First-principles data

[GFN1-xTB (tight binding)] Mo3WS8 (Imm2), biaxially strained by -2% in the (010) plane: calculated energy band gap = 1.63 eV
[PBEsol] Hg5MgSe3Te3 (P3m1) (remark: doubtful): mean atomic volume = 31.3 A^3/atom
[PBEsol] GaAlN2 (P3m1): C33 = 382.9 GPa, C44 = 97.50 GPa, VRH Poisson's ratio = 0.259, estimated Vickers hardness (empirical correlation) = 17.05 GPa, longitudinal wave velocity of the polycrystalline aggregate = 8.551 km/s, polycrystalline transverse sound velocity = 4.880 km/s
[PBE] HfZnO3 (R3c): ρ = 8.176 g/cm3, nearest-neighbor distance averaged over all atoms = 2.018 Å, lattice parameter along the a axis = 5.329 Å, c-axis lattice parameter = 14.46 Å, average distance from the Hf site to its 3 nearest neighbors = 2.063 Å
[PET-OMAD-S (machine-learned potential)] Al2Sc3YN6 (Cm): mean atomic volume = 11.1 A^3/atom
[LDA] Cu2Ir (I4/mmm), biaxially strained by -1.5% in the (110) plane: calculated energy band gap = 0.00 eV
[r2SCAN] GeSc2Se2Te2 (I-4m2), biaxially strained by -1.6% in the (001) plane: mean atomic volume = 25.9 A^3/atom
[MACE-MPA-0 (machine-learned potential)] MoAs (P63/mmc): mean atomic volume = 16.0 A^3/atom
[r2SCAN] alpha-Li3N, +1% uniaxial deformation along [0001]: calculated energy band gap = 1.35 eV; vs measured: unstrained Li3N (P6/mmm): band gap 2.2 eV (300 K)
[PBE] InGa5N6 (P3m1): mean atomic volume = 12.4 A^3/atom
[PBE] Ba2PbTiO6 (P4mm): C33 = 123.4 GPa, C44 = 64.62 GPa
[EAM (force field)] tetra-auricupride (CuAu), biaxially strained by +1% in the (001) plane: E_strained − E_unstrained = 0.444 meV per atom, average in-plane stress (σ_xx + σ_yy)/2 (tensile > 0) = 0.458 GPa
[LAK] Rb2Pd3Se4 (Fddd): calculated energy band gap = 1.20 eV
[PBE+D3(BJ)] beta-tridymite SiO2 (P63/mmc) (remark: doubtful): harmonic average of the effective mass of holes over crystal directions = 1.444 m0
[r2SCAN] Al3PAsSb (P3m1), biaxially strained by -1.5% in the (0001) plane: lattice parameter along the a axis = 4.019 Å, c-axis lattice parameter = 10.11 Å, ρ = 3.623 g/cm3, nearest-neighbor distance averaged over all atoms = 2.441 Å, minimum first-shell distance around Al = 2.375 Å, maximum distance from Al to its first-shell neighbors = 2.656 Å
[PET-MAD-S 1.6 (machine-learned potential)] rhombohedral Al4C3 (R-3m): mean atomic volume = 11.5 A^3/atom; vs measured: volume 11.42 Å³/atom (diffraction)